Simulation summary

With HSE06, we obtain for villiaumite (NaF) a calculated direct band gap of 8.64 eV. Experiment gives it a band gap of 11.6 eV (NaCl structure). Calculations on fergusonite LaNbO4 with HSE06 yield a calculated direct band gap of 5.41 eV. In the lab, it shows an optical gap of 4.35 eV (from a fit that allows for excitons, at an unstated temperature, by diffuse reflectance, on a powder). Calculations on KBa2AlO4 (potassium barium aluminum oxide) in P2_13 with r²SCAN yield a calculated direct band gap of 4.26 eV. Calculations on K2WO(O2)F4 in Cmc21 with HSE06 yield a calculated direct band gap of 5.22 eV and a calculated fundamental gap including spin–orbit effects of 5.17 eV. With HSE06, we obtain for Gd2SiO5 in P2_1/c a calculated direct band gap of 6.63 eV. Experimentally, it has a band gap of 5.95 eV (monoclinic, single crystal). Calculations on GeS2 in P2_1/m with HSE06 yield a calculated direct band gap of 0.73 eV. Calculations on WTe4O5F20 in P-1 with HSE06 yield a calculated direct band gap of 5.32 eV and a calculated fundamental gap including spin–orbit effects of 5.29 eV. With HSE06, we obtain for MgZnAl2As2Te2 in P-421m a calculated direct band gap of 2.45 eV and a calculated fundamental gap including spin–orbit effects of 2.29 eV. Calculations on LaIrO3 in Pnma with HSE06 yield a calculated direct band gap of 2.30 eV and a calculated fundamental gap including spin–orbit effects of 2.16 eV. With HSE06, we obtain for K2Sr3O4 (potassium strontium oxide) in R-3m a calculated direct band gap of 2.91 eV. With HSE06, we obtain for TlInWO6 in P321 a calculated direct band gap of 3.29 eV, a ρ_calc of 8.71 g/cm³ and a signed distance to the hull of all other phases (positive above) of 65 meV/atom. With HSE06, we obtain for monoclinic Cu2SiS3 in Cc a calculated direct band gap of 2.48 eV. As measured, it has a band gap of 2.56 eV (powder). With HSE06, we obtain for LuAu3Sc2O6 (lutetium gold scandium oxide) in P6_3/mcm a calculated direct band gap of 3.17 eV and a calculated fundamental gap including spin–orbit effects of 2.91 eV. With HSE06, we obtain for CsNa4LiLu10O18 in C2/m a calculated direct band gap of 5.65 eV. With HSE06, we obtain for CsCu3Ge4Si3S12 in P-43n a calculated direct band gap of 3.10 eV and a calculated fundamental gap including spin–orbit effects of 3.08 eV. With HSE06, we obtain for La2WO6 in P212121 a calculated direct band gap of 4.82 eV. Calculations on Sr2Ce2O5 in Cmcm with HSE06 yield a calculated direct band gap of 2.20 eV and a calculated fundamental gap including spin–orbit effects of 2.05 eV. Calculations on ZrGe8Si3Se24 in P1 with HSE06 yield a calculated direct band gap of 2.36 eV. Calculations on Na12Li3CuMg4Mo12O48 in R-3 with HSE06 yield a calculated direct band gap of 2.69 eV and a calculated fundamental gap including spin–orbit effects of 2.66 eV. Calculations on MgUHf22O24N16 in Pm with r2SCANh yield a calculated direct band gap of 3.08 eV, a ρ_calc of 8.95 g/cm³ and a signed distance to the hull of all other phases (positive above) of 36 meV/atom. Calculations on Gd2MgNiO6 (gadolinium magnesium nickel oxide) in P2_1/c with HSE06 yield a calculated direct band gap of 3.07 eV. With r²SCAN, we obtain for PbS2 in I4/mcm a calculated direct band gap of 1.04 eV. With r²SCAN, we obtain for Ta3AsO10 in P1 a calculated direct band gap of 3.32 eV. With PBE0, we obtain for Na2AcF5 (sodium actinium fluoride) in Cmcm a calculated direct band gap of 9.03 eV, a calculated fundamental gap including spin–orbit effects of 8.86 eV, a ρ_calc of 4.91 g/cm³ and a signed distance to the hull of all other phases (positive above) of 108 meV/atom.